Computed values

Within GGA-PBEsol, HfTa2 (Fd-3m) is found to have a V/N of 19.4 Å3/atom.

Tl3SbS3 (R3m) (+1.5% uniaxial strain along [11-20]) was studied in r²SCAN, where its energy relative to the unstrained structure equals 0.420 meV atom⁻¹ and its uniaxial stress (+ tensile, − compressive) equals 0.292 GPa.

GeBi3SbS7 (P3m1, #156) was studied in rev-vdW-DF2, where its cell length a equals 3.974 angstrom, its c lattice constant equals 21.63 angstrom, its crystallographic density Dx equals 5.869 g/cm3, its mean nearest-neighbour distance equals 2.749 angstrom, its shortest Sb nearest-neighbour distance equals 2.690 angstrom and its largest Sb–ligand distance in the first coordination shell equals 2.919 angstrom.

Al3LuO6 (R3, #146) was studied in r²SCAN, where its elastic Debye temperature θD equals 673.3 K.

Within r²SCAN, ordered EuCd0.5Zn0.5 (P4/mmm, #123) is found to have a net magnetization of 3.53 μB/atom.

YHf2Zr (Pmm2) (+1.2% uniaxial strain along [001]) was studied in PET-MAD-S 1.6 (machine-learned potential) (remark: without LO-TO splitting), where its maximum zone-center phonon frequency (no LO-TO splitting) equals 176 cm^-1.

ZrGeSi2O8 (P3m1, #156) was studied in GGA-PBE, where its calculated band gap equals 3.92 eV.

Within AM05, Sr2LaTaO6 (R-3) (remark: doubtful: it includes the strain energy of another functional's geometry) is found to have a formation energy from the elements of -3.06 eV atom⁻¹.

AlGaCO (P3m1, #156) (+3.6% [0001] uniaxial strain) was studied in PBE+D3(BJ), where its mean density of states in a window of roughly ±0.2 eV centred on EF equals 0.093 states/eV per atom.

Within GGA-PBEsol, ordered InBr0.25Cl0.25I0.5 (Cm, #8) is found to have a V/N of 32.1 Å3/atom.

SnGe2Te3 (P1, #1) was studied in optB88-vdW, where its calculated band gap equals 0.59 eV.

Within GGA-PBE, ZrGeSiN4 (Pm, #6) is found to have an electron effective mass of 0.42 m₀.

Within GGA-PBE, L12 Zn3Nb (Pm-3m, #221) is found to have an elastic stiffness c44 of 90.99 GPa, a Hill-averaged Poisson ratio of 0.257, a polycrystalline longitudinal sound velocity of 5.345 km s⁻¹, a transverse acoustic velocity vT in polycrystalline form of 3.056 km s⁻¹ and an elastic Debye temperature θD of 408.1 K.

Within r²SCAN, a 2D sheet of SnSSe (+2.4% uniaxial strain along the shortest lattice vector) is found to have a calculated smallest valence-to-conduction band gap at the same k-point of 1.735 eV.

BaSrOSe (P4/mmm) (on the lattice of BaSrOS) was studied in HSE06@PBE, where its calculated smallest valence-to-conduction band gap at the same k-point equals 3.155 eV.

MoPtS2Te2 (P3m1, #156) was studied in PBE+SOC, where its mean density of states in a window of roughly ±0.2 eV centred on EF equals 0.472 states/eV per atom.

ZnSiN2 (R3m, #160) (-3% (0001) biaxial strain, out-of-plane dimension fixed) was studied in HSE06@PBE, where its calculated smallest valence-to-conduction band gap at the same k-point equals 2.353 eV.

Zn2PCl (P-4m2) (on the lattice of Ni2PCl) was studied in BLYP (remark: without LO-TO splitting), where its maximum zone-center phonon frequency (no LO-TO splitting) equals 430 cm^-1.

Within rev-vdW-DF2, AlBAs2 (C2/m, #12) is found to have a V/N of 18.4 Å3/atom.

Sr2BaGe3O9 (P4/mmm, #123) was studied in GGA-PBEsol, where its V/N equals 11.3 Å3/atom.

Within LDA, D022 Al3Ta (remark: without LO-TO splitting) is found to have a maximum zone-center phonon frequency (no LO-TO splitting) of 372 cm^-1.

Within vdW-DF2, CoBaO2 (P3121, #152) is found to have a V/N of 17.8 Å3/atom. Measurements on it find a volume of 16.62 Å³/atom (diffraction).

AgCuIn2 (Pmm2) was studied in WC (remark: doubtful: it includes the strain energy of another functional's geometry), where its formation energy from the elements equals 0.09 eV atom⁻¹.

CuSrSb (P63/mmc, #194) (+2% (0001) biaxial strain) was studied in vdW-DF2, where its energy relative to the unstrained structure equals 7.978 meV atom⁻¹ and its average in-plane normal stress (+ tensile, − compressive) equals 2.079 GPa.

Within Tersoff (force field), hexagonal-diamond Ge (P63/mmc) is found to have a shear modulus (VRH average) of 58.08 GPa, a Hill-averaged Young's modulus of 138.8 GPa, a total energy with respect to the P43212 structure of -484.7 meV atom⁻¹, a Hill-averaged Poisson ratio of 0.195, a calculated Vickers hardness (empirical relation) of 8.770 GPa and a polycrystalline longitudinal sound velocity of 5.362 km s⁻¹. Experiment gives Ge (Fd-3m) a Young's modulus of 131.1 GPa (298 K), a Poisson's ratio of 0.273 (300 K), a microindentation hardness of 7.644 GPa and a longitudinal speed of sound of 5400 m/s (low frequency). Experiment gives Ge (diamond cubic, Fd-3m) a shear modulus of 52 GPa (300 K, square root of c44(c11-c12)/2 from single-crystal constants).

AgNa7O4 (R-3m) was studied in GGA-PBEsol, where its V/N equals 20.2 Å3/atom.

Be4CdS5 (R3m, #160) was studied in GGA-PBEsol, where its electron effective mass equals 0.58 m₀.

Within r²SCAN, PdPt2Fe (P4/mmm, #123) (lattice fixed to that of FePt2Ni) is found to have a lowest zone-center optical phonon frequency (negative if imaginary) of 129.5 cm^-1.

Within GGA-PBE, Al12NbTa2Ti (Pmmm, #47) (+2.25% shear, axes [010] and [001]) is found to have a mean density of states in a window of roughly ±0.4 eV centred on EF of 0.248 states/eV per atom, an energy relative to the unstrained structure of 2.595 meV atom⁻¹ and a τ of 2.312 GPa.

Within mBJ, GaInHgTe4 (Aem2, #39) is found to have a calculated band gap of 0.88 eV.

GeSi5C6 (P3m1, #156) (-4.5% (0001) biaxial strain) was studied in HSE06@PBE, where its calculated band gap equals 2.21 eV.

Al3AsSb2 (P3m1, #156) was studied in r²SCAN, where its lowest zone-center optical phonon frequency (negative if imaginary) equals 50.53 cm^-1.